Calculated properties

Q: What does SevenNet-0 (machine-learned potential) give for CsZn2BO3Cl2 (space group R32, no. 155) (remark: without LO-TO splitting)?
A: The highest Γ-point phonon frequency is 1207 cm^-1.

Task: estimate the MACE-MPA-0 (machine-learned potential) result for ordered LiBa0.5Ca0.5As (space group P-3m1, no. 164) (keeping the Li2BaCaP2 lattice) (remark: without LO-TO splitting).
Answer: highest Γ-point phonon frequency 409 cm^-1

Task: estimate the r²SCAN+rVV10 result for SnPbGe2Te6 (space group P312, no. 149) (-0.5% (0001) biaxial strain) (remark: without LO-TO splitting).
Answer: highest Γ-point phonon frequency 272 cm^-1

Task: estimate the PBEsol result for ordered Ba0.5Sr0.5Au2 (space group P6/mmm, no. 191) (remark: without LO-TO splitting).
Answer: highest Γ-point phonon frequency 132 cm^-1

Task: estimate the r2SCAN result for CaNiLiGa (space group R3m, no. 160) (remark: without LO-TO splitting).
Answer: highest Γ-point phonon frequency 408 cm^-1

Task: estimate the PBEsol result for BaSrAg2Te2F2 (space group P4mm) (remark: without LO-TO splitting).
Answer: highest Γ-point phonon frequency 244 cm^-1

Task: estimate the r2SCAN result for YNi4Ge (space group Cmmm, no. 65) (remark: without LO-TO splitting).
Answer: highest Γ-point phonon frequency 312 cm^-1

Q: What does r2SCAN give for LiC2HO2 (space group P-1, no. 2) (+3% axial strain along [100] at fixed cross-section) (remark: without LO-TO splitting)?
A: The highest Γ-point phonon frequency is 3177 cm^-1.

Q: What does HSE06 give for CoCu4Sn (space group F-43m) (remark: not the ground state; without LO-TO splitting)?
A: The highest Γ-point phonon frequency is 321 cm^-1.

Task: estimate the PBEsol result for defect chalcopyrite CdAl2Te4 (space group I-4) (remark: without LO-TO splitting).
Answer: highest Γ-point phonon frequency 326 cm^-1

Q: What does LDA give for TiSn2S6 (space group P-31m, no. 162) (remark: without LO-TO splitting)?
A: The highest Γ-point phonon frequency is 338 cm^-1.

Q: What does PET-MAD-S 1.6 (machine-learned potential) give for Mo2RhCo (space group Pmmm, no. 47) (+3.6% axial strain along [001] at fixed cross-section) (remark: without LO-TO splitting)?
A: The highest Γ-point phonon frequency is 222 cm^-1.

Q: What does r2SCAN give for LaZnPO (space group R-3m, no. 166) (-4.5% axial strain along [11-20] at fixed cross-section) (remark: without LO-TO splitting)?
A: The highest Γ-point phonon frequency is 418 cm^-1.

Task: estimate the PBEsol result for ordered Mg0.4Cd0.6Se0.2Te0.8 (space group R3m, no. 160) (+2.4% (10-10) biaxial strain, out-of-plane dimension fixed) (remark: without LO-TO splitting).
Answer: highest Γ-point phonon frequency 279 cm^-1

Q: What does PBEsol give for Pb6HgSTe6 (space group R3m, no. 160) (remark: without LO-TO splitting)?
A: The highest Γ-point phonon frequency is 183 cm^-1.

Task: estimate the r2SCAN result for half-Heusler TaPtGa (remark: without LO-TO splitting).
Answer: highest Γ-point phonon frequency 201 cm^-1

Q: What does HSE06 give for ZrCoNiSi2 (space group I-4m2, no. 119) (+2% axial strain along [001] at fixed cross-section) (remark: without LO-TO splitting)?
A: The highest Γ-point phonon frequency is 462 cm^-1.

Q: What does PET-MAD-S 1.6 (machine-learned potential) give for Na2CdF6 (space group Fm-3m, no. 225) (remark: without LO-TO splitting)?
A: The highest Γ-point phonon frequency is 510 cm^-1.

Task: estimate the AM05 result for SiO2 (space group P6_322, no. 182) (+2.4% axial strain along [0001] at fixed cross-section) (remark: without LO-TO splitting).
Answer: highest Γ-point phonon frequency 1178 cm^-1
When unstrained SiO2 (rutile (stishovite), P42/mnm) is measured, the highest zone-centre phonon is 967 cm⁻¹ (Raman scattering).

Q: What does HISS give for Nb3Au (space group Pm-3n, no. 223) (+1% (110) biaxial strain) (remark: without LO-TO splitting)?
A: The highest Γ-point phonon frequency is 272 cm^-1.

Task: estimate the rVV10 result for C2INO (space group P-1, no. 2) (remark: without LO-TO splitting).
Answer: highest Γ-point phonon frequency 2191 cm^-1

Task: estimate the PBEsol result for Ba10CaLa (space group I4/mmm) (-1% biaxial strain in the (100) plane) (remark: without LO-TO splitting).
Answer: highest Γ-point phonon frequency 117 cm^-1

Q: What does PBEsol give for La2O2Te (space group I4/mmm, no. 139) (remark: without LO-TO splitting)?
A: The highest Γ-point phonon frequency is 420 cm^-1.

Q: What does PBEsol give for RhIn2 (space group P4/mmm, no. 123) (remark: without LO-TO splitting)?
A: The highest Γ-point phonon frequency is 215 cm^-1.

Task: estimate the SevenNet-l3i5+D3(BJ) (machine-learned potential) result for AgSnI3 (space group P1, no. 1) (remark: doubtful; without LO-TO splitting).
Answer: highest Γ-point phonon frequency 112 cm^-1

Task: estimate the rVV10 result for ScSb3SeTe5 (space group R3m) (remark: without LO-TO splitting).
Answer: highest Γ-point phonon frequency 213 cm^-1

Q: What does SG4 give for BaCaSe2 (space group P63/mmc) (remark: without LO-TO splitting)?
A: The highest Γ-point phonon frequency is 241 cm^-1.

Q: What does LDA give for MgTe (space group P4_2/mnm, no. 136) (0.5 GPa) (remark: without LO-TO splitting)?
A: The highest Γ-point phonon frequency is 283 cm^-1.

Task: estimate the PET-OMAD-S (machine-learned potential) result for LaCuGa6 (space group P4/mmm, no. 123) (remark: without LO-TO splitting).
Answer: highest Γ-point phonon frequency 255 cm^-1

Q: What does PBEsol give for Zr3Ir2RhAl3 (space group P-62m) (remark: without LO-TO splitting)?
A: The highest Γ-point phonon frequency is 338 cm^-1.

Task: estimate the r2SCAN result for ordered In0.5Al0.25Ga0.25P0.75As0.25 (space group Cm, no. 8) (+1% (010) biaxial strain) (remark: without LO-TO splitting).
Answer: highest Γ-point phonon frequency 394 cm^-1

Task: estimate the PET-OMat-S (machine-learned potential) result for NbVFe (space group Imma) (-2.4% biaxial strain in the (010) plane) (remark: without LO-TO splitting).
Answer: highest Γ-point phonon frequency 380 cm^-1